DFT results

We ran r2SCAN on Zr4WC5 [R-3m, #166] and found that its calculated VBM–CBM gap is 0.00 eV. When cubic perovskite CsCdCl3 (+2% biaxial strain parallel to (001)) is calculated with PBE0@PBE, the calculated VBM–CBM gap is 3.79 eV. When unstrained CsCdCl3 (P63/mmc) is measured, the optical gap is 4.75 eV (optical absorption).